First-principles data

We ran PBE+U on Na2Fe2Nb4O13 in C2/m, no. 12 and found that its atomic volume is 14.2 Å3/atom.

When HfPtS2Te2 in Pm (+2% biaxial strain in the (001) plane, other dimensions held) is calculated with rev-vdW-DF2, the E_strained − E_unstrained is 4.850 meV/atom and the average in-plane stress (tensile positive) is 1.665 GPa.

We ran HSE06@PBE on a 2D form of In6Se5S (remark: doubtful) and found that its ionization potential (IP) is 6.53 eV.

When ordered HgTe0.5S0.5 in P-4m2, no. 115 is calculated with BLYP, the atomic volume is 34.4 Å3/atom.

We ran PBEsol on quartz-type GeO2 (remark: without LO-TO splitting) and found that its highest phonon wavenumber at q = 0 (without LO–TO splitting) is 902 1/cm. As measured, it has a highest zone-centre phonon of 960 cm⁻¹ (Raman).

When ordered PbZr0.5Ti0.5O3 in P4/mmm, no. 123 is calculated with WC (remark: doubtful), the electron effective mass is 0.77 m_e.

When ZrGeSi2O8 in P1 is calculated with PBE (remark: doubtful: it includes the strain energy of another functional's geometry), the heat of formation is -2.59 eV per atom.

When PdNi3 in Cmmm, no. 65 (-1.2% biaxial strain in the (100) plane) is calculated with PBEsol, the mean density of states in a window of roughly ±0.2 eV centred on EF is 1.624 states/eV per atom, the spin polarisation near the Fermi level is -78.12 %, the maximum local spin moment is 0.720 μB, the E_strained − E_unstrained is 4.220 meV/atom and the average in-plane stress (tensile positive) is -4.766 GPa.

When CdI2-type HfSe2 (+3% biaxial strain in the (0001) plane, other dimensions held) is calculated with LDA (remark: without LO-TO splitting), the highest phonon wavenumber at q = 0 (without LO–TO splitting) is 205 1/cm.

When MoAl in Cmmm (on the lattice of TaAl) is calculated with PBEsol, the mean density of states in a window of roughly ±0.2 eV centred on EF is 0.827 states/eV per atom and the mean Fermi velocity ⟨vF⟩ is 5.624 10⁵ m/s.

When ZnSiN2 in R3m (-0.75% uniaxial strain along [11-20]) is calculated with HSE06@PBE, the computed Eg^dir is 2.197 eV.

When MgHg2BeS4 in P3m1 is calculated with MACE-MPA-0+D3(BJ) (machine-learned potential), the softest optical mode frequency at q = 0 (negative if unstable) is 12.21 1/cm.

When Fe3Pt2Pd3 in P-4m2 (on the lattice of Fe3Pt2Ni3) is calculated with LDA, the net magnetic moment μ is 1.19 μB per atom.

When Li2SO4 in Fddd, no. 70 is calculated with B3LYP, the computed Eg^dir is 8.513 eV.

When ordered Ge0.75Sn0.25 in P2/m, no. 10 is calculated with PBE, the heat of formation is 0.06 eV per atom.

When TiPtS4 in P2/m (on the lattice of HfPtS4) is calculated with rev-vdW-DF2, the computed band-gap energy is 0.25 eV.